Simulation summary

We ran PBEsol+D3 on Sn2CdZnSb4 (I-4, #82) (remark: doubtful: it includes the strain energy of another functional's geometry) and found that its heat of formation is 0.01 eV per atom.
When a neutral Sc-on-P antisite in Sc2Rh5P2 (P4/mmm) (36-atom cell) is calculated with MGGAC, the average DOS within approximately ±0.4 eV of the Fermi level is 0.502 states/eV per atom.
We ran r2SCAN meta-GGA on Ti2Hf2Se5Te3 (Pm, #6) (remark: doubtful: it includes the strain energy of another functional's geometry) and found that its heat of formation is -1.21 eV per atom.
When InCd3Ga2Zr10 (Fmm2, #42) is calculated with r2SCAN meta-GGA, the average DOS within approximately ±0.4 eV of the Fermi level is 1.121 states/eV per atom and the energy relative to the composition-weighted average of Zr5GaCd2 and Zr5GaIn2 in their I4/mcm forms is -0.022 meV per atom.
When the (10-10) surface of InPd2Sr (P63/mmc, #194) (film thickness 11.9 Å) is calculated with DFT (PBEsol), the specific surface energy is 1.18 J/m^2.
When β-Cu2V2O7 (C2/c) is calculated with DFT (PBEsol) (remark: not the ground state), the arithmetic mean of the Voigt and Reuss shear moduli is 27.99 GPa, the modulus of elasticity (Hill average) is 73.84 GPa, the largest on-site spin moment is 0.596 μB, the Poisson's ratio (Voigt–Reuss–Hill average) is 0.319, the longitudinal acoustic velocity (polycrystalline average) is 5.212 km s⁻¹ and the vt (polycrystal) is 2.686 km s⁻¹. As measured, Cu2V2O7 (Fdd2) has an ordered moment of 0.93 μB (for Cu, neutron diffraction).
When a bismuth-on-zinc substitution (Bi_Zn) in ZnLiKO2 (C2/m, #12) (substituted fraction x = 1/6) is calculated with DFT (PBEsol), the calculated max. energy gap near EF is 1.592 eV and the calculated ε(lowest unoccupied) − ε(highest occupied) is 0.445 eV.
We ran OFR2 on Au3Cu (Pm-3m) and found that its calculated band-gap energy is 0.00 eV. Experiment gives Au3Cu (Pm-3m) a band gap of 0 eV (ordered L1_2, metallic, no gap).